At the r2SCAN meta-GGA level, Sc2GeSe [P63/mmc] (remark: without LO-TO splitting) shows a maximum zone-center phonon frequency (no LO-TO splitting) of 298 cm⁻¹.

According to r2SCAN meta-GGA, Pb2Hg2ZnS5 [I-4m2] (on the lattice of Cd2Hg2ZnS5) (remark: without LO-TO splitting) has a maximum zone-center phonon frequency (no LO-TO splitting) of 357 cm⁻¹.

At the HSE06 hybrid DFT level, KO2Cl [C2/c] (remark: without LO-TO splitting) shows a maximum zone-center phonon frequency (no LO-TO splitting) of 898 cm⁻¹.

At the r2SCAN meta-GGA level, Pb3HgS2Te2 [P3m1] (remark: without LO-TO splitting) shows a maximum zone-center phonon frequency (no LO-TO splitting) of 224 cm⁻¹.

At the PET-OMat-S (machine-learned potential) level, rock salt barium oxide [Fm-3m] (remark: without LO-TO splitting) shows a maximum zone-center phonon frequency (no LO-TO splitting) of 95 cm⁻¹. Experimentally, it has a highest zone-centre phonon of 146 cm⁻¹ (infrared TO mode).

At the DFT (PBEsol) level, ScCuO2 [P-421m] (remark: without LO-TO splitting) shows a maximum zone-center phonon frequency (no LO-TO splitting) of 523 cm⁻¹.

According to GAM, ordered BeS0.5Te0.5 [I-42d] (+3.6% biaxial strain in the (001) plane, other dimensions held) (remark: without LO-TO splitting) has a maximum zone-center phonon frequency (no LO-TO splitting) of 524 cm⁻¹.

At the HSE06 hybrid DFT level, full-Heusler FeCo2Ga (remark: without LO-TO splitting) shows a maximum zone-center phonon frequency (no LO-TO splitting) of 250 cm⁻¹.

At the r2SCAN meta-GGA level, Ba3MgN2O [P4/mmm] (remark: without LO-TO splitting) shows a maximum zone-center phonon frequency (no LO-TO splitting) of 660 cm⁻¹.

According to vdW-DF-cx, GeSe2 [P63mc] (-4.5% biaxial strain in the (0001) plane) (remark: without LO-TO splitting) has a maximum zone-center phonon frequency (no LO-TO splitting) of 258 cm⁻¹.

At the DFT (PBEsol) level, Cu2GaBS4 [I-4] (+1.5% uniaxial strain along [100]) (remark: without LO-TO splitting) shows a maximum zone-center phonon frequency (no LO-TO splitting) of 610 cm⁻¹.

At the PET-OMAD-S (machine-learned potential) level, SrGeNb2O8 [C2/m] (-1% biaxial strain in the (001) plane) (remark: without LO-TO splitting) shows a maximum zone-center phonon frequency (no LO-TO splitting) of 898 cm⁻¹.

At the r2SCAN meta-GGA level, ordered In0.5Ga0.25Al0.25N [P3m1] (remark: without LO-TO splitting) shows a maximum zone-center phonon frequency (no LO-TO splitting) of 757 cm⁻¹.

According to DFT (PBEsol), MgSnO3 (magnesium metastannate) [Pnma] (on the lattice of CdSnO3) (remark: without LO-TO splitting) has a maximum zone-center phonon frequency (no LO-TO splitting) of 595 cm⁻¹.

According to rVV10, In3Te4 [R-3m] (remark: without LO-TO splitting) has a maximum zone-center phonon frequency (no LO-TO splitting) of 138 cm⁻¹.

According to HSE06 hybrid DFT, NiAs-type niobium monosulfide [P63/mmc] (remark: without LO-TO splitting) has a maximum zone-center phonon frequency (no LO-TO splitting) of 397 cm⁻¹.